DFT results

Cu2CrS4, Au incorporated on the Cu sublattice in a sheet, 1 in every 8 substituted / HSE06 hybrid DFT / calculated maximum bandgap in the neighbourhood of the Fermi energy 1.072 eV / calculated HOMO-LUMO gap 1.072 eV
Mg2C3 [C2/m] / HSE12 / calculated maximum bandgap in the neighbourhood of the Fermi energy 2.629 eV / calculated HOMO-LUMO gap 2.629 eV
Cd3AsI3 [Pm], Sn substituting for As, 1 in 4 / DD-r2SCANH (remark: doubtful) / calculated maximum bandgap in the neighbourhood of the Fermi energy 0.925 eV
GaAlPSb [No. 6], Zn incorporated on the Al sublattice (site 1 of 3), 1 in every 12 substituted / HSE06 hybrid DFT / calculated maximum bandgap in the neighbourhood of the Fermi energy 0.553 eV / calculated HOMO-LUMO gap 0.000 eV
Al3As2Sb [Pm], neutral Sb-on-As antisite (site 3 of 4), 48-atom cell / PBEsol+D3(BJ) / calculated maximum bandgap in the neighbourhood of the Fermi energy 0.844 eV / calculated HOMO-LUMO gap 0.844 eV
ZnS [No. 156] / ωB97X / calculated maximum bandgap in the neighbourhood of the Fermi energy 8.005 eV / calculated HOMO-LUMO gap 8.005 eV [lab value: ZnS (β, zincblende, F-43m): band gap = 3.84 eV]
K2TaNbO6 [No. 8], Zr incorporated on the Nb sublattice, 1 in every 4 substituted / r2SCAN meta-GGA (remark: doubtful: the moment doesn't fit the electron count, so bands are partly filled on this k-mesh) / calculated maximum bandgap in the neighbourhood of the Fermi energy 2.701 eV / calculated HOMO-LUMO gap 0.000 eV [lab value: undoped KTa0.5Nb0.5O3 (alloy): band gap = 3.6 eV]
RbMg4Sb3 [R-3m], neutral Rb interstitial, 32-atom cell / DSH / calculated maximum bandgap in the neighbourhood of the Fermi energy 0.658 eV / largest on-site spin moment 0.027 μ_B
Sr2AgCuAs2 [P-6m2], neutral Ag-on-Cu antisite, 24-atom cell / r2SCAN meta-GGA / calculated maximum bandgap in the neighbourhood of the Fermi energy 0.234 eV / calculated HOMO-LUMO gap 0.234 eV
Ba2TlPCl2 [P-6m2], neutral Tl-on-Ba antisite, 24-atom cell / DFT-LDA (remark: doubtful) / calculated maximum bandgap in the neighbourhood of the Fermi energy 0.334 eV
Cs2GeP2 [No. 72], neutral vacant P site, 30 atoms per supercell / HSE06 hybrid DFT / calculated maximum bandgap in the neighbourhood of the Fermi energy 0.880 eV / calculated HOMO-LUMO gap 0.880 eV / net spin magnetisation per cell 1 μ_B / largest on-site spin moment 0.167 μ_B
wolframite-type MgMoO4 [No. 13], Hf incorporated on the Mo sublattice, 1 in every 4 substituted / GW (G0W0@r2SCAN) / calculated maximum bandgap in the neighbourhood of the Fermi energy 2.467 eV / calculated HOMO-LUMO gap 1.233 eV [lab value: undoped MgMoO4 (C2/m): band gap = 4.97 eV (single crystal, optical absorption edge)]
ReO2F3 [P21/c], Cl substituting for O (site 2 of 2), 1 in 16 / PBEsol0 (remark: doubtful) / calculated maximum bandgap in the neighbourhood of the Fermi energy 3.342 eV
wurtz-stannite Ag2CdSiS4, Bi incorporated on the Si sublattice, 1 in every 4 substituted / DD-r2SCANH / calculated maximum bandgap in the neighbourhood of the Fermi energy 1.283 eV / calculated HOMO-LUMO gap 1.133 eV / net spin magnetisation per cell 1 μ_B / largest on-site spin moment 0.198 μ_B [lab value: undoped Ag2CdSiS4 (Pmn21): band gap = 2.56 eV (powder, diffuse reflectance)]
Sn4Ge2S3Te3 [No. 6], neutral S self-interstitial, 24 atoms per supercell / HISS / calculated maximum bandgap in the neighbourhood of the Fermi energy 0.805 eV / calculated HOMO-LUMO gap 0.805 eV
Ag8Cu8Ti4SeS15 [Cm] / HSE06 hybrid DFT / calculated maximum bandgap in the neighbourhood of the Fermi energy 2.494 eV / calculated HOMO-LUMO gap 2.494 eV
Cd2HgTe3 [No. 156], Zn incorporated on the Cd sublattice (site 4 of 4), 1 in every 12 substituted / HISS / calculated maximum bandgap in the neighbourhood of the Fermi energy 1.126 eV / calculated HOMO-LUMO gap 1.126 eV
ScGeTaO6 [P42nm] / HISS / calculated maximum bandgap in the neighbourhood of the Fermi energy 4.874 eV / calculated HOMO-LUMO gap 4.874 eV
thortveitite-type In2Ge2O7 [C2/m] / DD-PBE0 / calculated maximum bandgap in the neighbourhood of the Fermi energy 4.920 eV / calculated HOMO-LUMO gap 4.920 eV [lab value: band gap = 4.43 eV]
CsHg2InTe4 [No. 23] / HSE06 hybrid DFT / calculated maximum bandgap in the neighbourhood of the Fermi energy 2.192 eV / calculated HOMO-LUMO gap 2.192 eV
Tl2ZrS3 [No. 11], neutral vacant Zr site, 24 atoms per supercell / rVV10 (remark: doubtful) / calculated maximum bandgap in the neighbourhood of the Fermi energy 0.322 eV
CdHg2ZnTe4 [No. 160] / r2SCAN0 / calculated maximum bandgap in the neighbourhood of the Fermi energy 1.394 eV / calculated HOMO-LUMO gap 1.394 eV
Mo5S3Se7 [No. 8] / PBE0 / calculated maximum bandgap in the neighbourhood of the Fermi energy 2.105 eV / calculated HOMO-LUMO gap 2.105 eV
zinc-blende GaAs, Ta incorporated on the Ga sublattice, 1 in every 16 substituted / HISS (remark: doubtful) / calculated maximum bandgap in the neighbourhood of the Fermi energy 1.318 eV [lab value: undoped GaAs (F-43m): band gap = 1.5 eV (0 K)]